Simulation summary

Calculations on CoPt2Pd [P4/mmm] with PET-OMat-S (machine-learned potential) yield a C44 of 88.73 GPa, a Hill-averaged Poisson ratio of 0.321, a polycrystalline P-wave velocity of 4.295 km s⁻¹, an aggregate shear-wave velocity V_S of 2.207 km s⁻¹ and a Debye temperature Θ_D from the average sound velocity of 302.2 K.
With SevenNet-0 (machine-learned potential), we obtain for CeCo2Al3 [P6/mmm] a C44 of 56.49 GPa, a Hill-averaged Poisson ratio of 0.331, a polycrystalline P-wave velocity of 5.481 km s⁻¹, an aggregate shear-wave velocity V_S of 2.757 km s⁻¹ and a Debye temperature Θ_D from the average sound velocity of 365.9 K.
Calculations on AgIn3Sb2Te2 [P-4m2] with DFT-PBEsol yield a C44 of 22.47 GPa, a Hill-averaged Poisson ratio of 0.328, a polycrystalline P-wave velocity of 3.366 km s⁻¹, an aggregate shear-wave velocity V_S of 1.703 km s⁻¹ and a Debye temperature Θ_D from the average sound velocity of 175.7 K.
Calculations on Zn5Se4Te [I4/mmm] with MACE-MPA-0 (machine-learned potential) yield a C44 of 33.59 GPa, a Hill-averaged Poisson ratio of 0.278, a polycrystalline P-wave velocity of 4.123 km s⁻¹, an aggregate shear-wave velocity V_S of 2.287 km s⁻¹ and a Debye temperature Θ_D from the average sound velocity of 278.3 K.
When CuO (C2/c) is measured, the Poisson's ratio is 0.31 (polycrystal, measured elastic data extrapolated to full density) and the Debye temperature is 390 K (calorimetric, low-temperature heat capacity). Calculations on CuO [Fm-3m] with DFT-PBEsol yield a C44 of 49.10 GPa, a Hill-averaged Poisson ratio of 0.407, a polycrystalline P-wave velocity of 6.019 km s⁻¹, an aggregate shear-wave velocity V_S of 2.378 km s⁻¹ and a Debye temperature Θ_D from the average sound velocity of 384.1 K.
Calculations on BaCoNi3O8 [R-3m] (constrained to the CaCoNi3O8 lattice) with CHGNet 0.3.0 (machine-learned potential) yield a C44 of 9.50 GPa, a Hill-averaged Poisson ratio of 0.442, a polycrystalline P-wave velocity of 5.892 km s⁻¹, an aggregate shear-wave velocity V_S of 1.908 km s⁻¹ and a Debye temperature Θ_D from the average sound velocity of 285.0 K.
With DFT-PBEsol, we obtain for Pd3Al [Pm-3m] a C44 of 96.41 GPa, a Hill-averaged Poisson ratio of 0.350, a polycrystalline P-wave velocity of 5.236 km s⁻¹, an aggregate shear-wave velocity V_S of 2.512 km s⁻¹ and a Debye temperature Θ_D from the average sound velocity of 346.8 K.
Calculations on BaScP2O8 [P-3m1] with MACE-MPA-0 (machine-learned potential) yield a C44 of 30.28 GPa, a Hill-averaged Poisson ratio of 0.299, a polycrystalline P-wave velocity of 5.731 km s⁻¹, an aggregate shear-wave velocity V_S of 3.070 km s⁻¹ and a Debye temperature Θ_D from the average sound velocity of 407.2 K.
Calculations on TiFePd2 [I4/mmm] with EAM (force field) yield a C44 of 68.09 GPa, a Hill-averaged Poisson ratio of 0.375, a polycrystalline P-wave velocity of 4.864 km s⁻¹, an aggregate shear-wave velocity V_S of 2.176 km s⁻¹ and a Debye temperature Θ_D from the average sound velocity of 297.6 K.
With SevenNet-l3i5 (machine-learned potential), we obtain for Ba3Mg2Cu2As4 [P-3m1] a C44 of 26.19 GPa, a Hill-averaged Poisson ratio of 0.273, a polycrystalline P-wave velocity of 4.083 km s⁻¹, an aggregate shear-wave velocity V_S of 2.282 km s⁻¹ and a Debye temperature Θ_D from the average sound velocity of 253.5 K.
With PET-OMat-S (machine-learned potential), we obtain for VRhAuZn [I-4m2] a C44 of 61.98 GPa, a Hill-averaged Poisson ratio of 0.336, a polycrystalline P-wave velocity of 4.452 km s⁻¹, an aggregate shear-wave velocity V_S of 2.211 km s⁻¹ and a Debye temperature Θ_D from the average sound velocity of 301.1 K.
With PET-OMat-S (machine-learned potential), we obtain for TiV3Sn2Ge2 [P3m1] a C44 of 107.7 GPa, a Hill-averaged Poisson ratio of 0.317, a polycrystalline P-wave velocity of 5.003 km s⁻¹, an aggregate shear-wave velocity V_S of 2.588 km s⁻¹ and a Debye temperature Θ_D from the average sound velocity of 328.8 K.
Calculations on Li2BaSiO4 [I-42m] with rigid-ion Morse (force field) yield a C44 of 28.10 GPa, a Hill-averaged Poisson ratio of 0.305, a polycrystalline P-wave velocity of 5.653 km s⁻¹, an aggregate shear-wave velocity V_S of 2.996 km s⁻¹ and a Debye temperature Θ_D from the average sound velocity of 431.1 K.
With SevenNet-l3i5 (machine-learned potential), we obtain for SrIn2As2 [R-3m] a C44 of 16.65 GPa, a Hill-averaged Poisson ratio of 0.283, a polycrystalline P-wave velocity of 3.540 km s⁻¹, an aggregate shear-wave velocity V_S of 1.946 km s⁻¹ and a Debye temperature Θ_D from the average sound velocity of 209.1 K.
With EAM (force field), we obtain for Ti3Co4 [I4/mmm] a C44 of 90.86 GPa, a Hill-averaged Poisson ratio of 0.361, a polycrystalline P-wave velocity of 5.462 km s⁻¹, an aggregate shear-wave velocity V_S of 2.547 km s⁻¹ and a Debye temperature Θ_D from the average sound velocity of 356.8 K.
Calculations on Ba2Y2Ge2O [I4/mmm] with MACE-MPA-0+D3(BJ) (machine-learned potential) yield a C44 of 17.81 GPa, a Hill-averaged Poisson ratio of 0.237, a polycrystalline P-wave velocity of 3.948 km s⁻¹, an aggregate shear-wave velocity V_S of 2.317 km s⁻¹ and a Debye temperature Θ_D from the average sound velocity of 255.5 K.
Calculations on VCrNi12In2 [I4/mmm] with PET-OMat-S (machine-learned potential) yield a C44 of 99.27 GPa, a Hill-averaged Poisson ratio of 0.299, a polycrystalline P-wave velocity of 5.638 km s⁻¹, an aggregate shear-wave velocity V_S of 3.020 km s⁻¹ and a Debye temperature Θ_D from the average sound velocity of 438.7 K.
With DFT-PBEsol, we obtain for TiMo3 [Fm-3m] a C44 of 58.70 GPa, a Hill-averaged Poisson ratio of 0.356, a polycrystalline P-wave velocity of 6.079 km s⁻¹, an aggregate shear-wave velocity V_S of 2.873 km s⁻¹ and a Debye temperature Θ_D from the average sound velocity of 388.4 K.
Calculations on KCdCO3Cl [P-6m2] with SevenNet-l3i5+D3(BJ) (machine-learned potential) yield a C44 of 13.10 GPa, a Hill-averaged Poisson ratio of 0.339, a polycrystalline P-wave velocity of 4.496 km s⁻¹, an aggregate shear-wave velocity V_S of 2.220 km s⁻¹ and a Debye temperature Θ_D from the average sound velocity of 290.8 K.
Calculations on CaPb4S5 [I4/m] with PET-OMat-S (machine-learned potential) yield a C44 of 17.69 GPa, a Hill-averaged Poisson ratio of 0.274, a polycrystalline P-wave velocity of 3.747 km s⁻¹, an aggregate shear-wave velocity V_S of 2.090 km s⁻¹ and a Debye temperature Θ_D from the average sound velocity of 232.5 K.
Calculations on Pb4SbAsBr2 [I-4m2] with SOGGA yield a C44 of 5.88 GPa, a Hill-averaged Poisson ratio of 0.348, a polycrystalline P-wave velocity of 2.615 km s⁻¹, an aggregate shear-wave velocity V_S of 1.262 km s⁻¹ and a Debye temperature Θ_D from the average sound velocity of 134.7 K.
With MACE-MPA-0 (machine-learned potential), we obtain for Sr2CaB6O12 [R-3] a C44 of 12.40 GPa, a Hill-averaged Poisson ratio of 0.294, a polycrystalline P-wave velocity of 5.491 km s⁻¹, an aggregate shear-wave velocity V_S of 2.964 km s⁻¹ and a Debye temperature Θ_D from the average sound velocity of 428.4 K.
With PET-MAD-S 1.6 (machine-learned potential), we obtain for ScZnBi [I4/mmm] a C44 of 37.19 GPa, a Hill-averaged Poisson ratio of 0.247, a polycrystalline P-wave velocity of 3.744 km s⁻¹, an aggregate shear-wave velocity V_S of 2.171 km s⁻¹ and a Debye temperature Θ_D from the average sound velocity of 251.9 K.
Calculations on Sr2Rh2GeSi [P4mm] with PET-OMat-S (machine-learned potential) yield a C44 of 34.24 GPa, a Hill-averaged Poisson ratio of 0.221, a polycrystalline P-wave velocity of 4.402 km s⁻¹, an aggregate shear-wave velocity V_S of 2.635 km s⁻¹ and a Debye temperature Θ_D from the average sound velocity of 297.1 K.
Calculations on YGaO3 [R3c] with MACE-MPA-0 (machine-learned potential) yield a C44 of 58.06 GPa, a Hill-averaged Poisson ratio of 0.284, a polycrystalline P-wave velocity of 5.907 km s⁻¹, an aggregate shear-wave velocity V_S of 3.244 km s⁻¹ and a Debye temperature Θ_D from the average sound velocity of 473.4 K.
With PET-OMat-S (machine-learned potential), we obtain for CrGaB2O6 [R-3] a C44 of 81.73 GPa, a Hill-averaged Poisson ratio of 0.259, a polycrystalline P-wave velocity of 8.451 km s⁻¹, an aggregate shear-wave velocity V_S of 4.818 km s⁻¹ and a Debye temperature Θ_D from the average sound velocity of 766.6 K.
Calculations on CaHfS3 [R-3] with MACE-MPA-0 (machine-learned potential) yield a C44 of 25.05 GPa, a Hill-averaged Poisson ratio of 0.322, a polycrystalline P-wave velocity of 4.600 km s⁻¹, an aggregate shear-wave velocity V_S of 2.357 km s⁻¹ and a Debye temperature Θ_D from the average sound velocity of 272.9 K.
With DFT-PBEsol, we obtain for Ba2EuSb2 [P-3m1] a C44 of 14.91 GPa, a maximum local spin moment of 6.655 Bohr magnetons, a Hill-averaged Poisson ratio of 0.322, a polycrystalline P-wave velocity of 2.816 km s⁻¹, an aggregate shear-wave velocity V_S of 1.444 km s⁻¹ and a Debye temperature Θ_D from the average sound velocity of 140.9 K.
Calculations on Hf2AuAs4 [P-4m2] with PET-MAD-S 1.6 (machine-learned potential) yield a C44 of 11.89 GPa, a Hill-averaged Poisson ratio of 0.392, a polycrystalline P-wave velocity of 3.756 km s⁻¹, an aggregate shear-wave velocity V_S of 1.583 km s⁻¹ and a Debye temperature Θ_D from the average sound velocity of 198.4 K.
With PET-MAD-S 1.6 (machine-learned potential), we obtain for Nb8Ru [I4/mmm] a C44 of 32.49 GPa, a Hill-averaged Poisson ratio of 0.359, a polycrystalline P-wave velocity of 4.541 km s⁻¹, an aggregate shear-wave velocity V_S of 2.131 km s⁻¹ and a Debye temperature Θ_D from the average sound velocity of 274.6 K.
Calculations on MgHgSe2 [P-6m2] with PET-MAD-S 1.6 (machine-learned potential) yield a C44 of 17.83 GPa, a Hill-averaged Poisson ratio of 0.366, a polycrystalline P-wave velocity of 3.332 km s⁻¹, an aggregate shear-wave velocity V_S of 1.530 km s⁻¹ and a Debye temperature Θ_D from the average sound velocity of 170.8 K.
Calculations on MnBeSeTe [P3m1] with MACE-MPA-0 (machine-learned potential) yield a C44 of 11.30 GPa, a Hill-averaged Poisson ratio of 0.339, a polycrystalline P-wave velocity of 3.797 km s⁻¹, an aggregate shear-wave velocity V_S of 1.873 km s⁻¹ and a Debye temperature Θ_D from the average sound velocity of 216.8 K.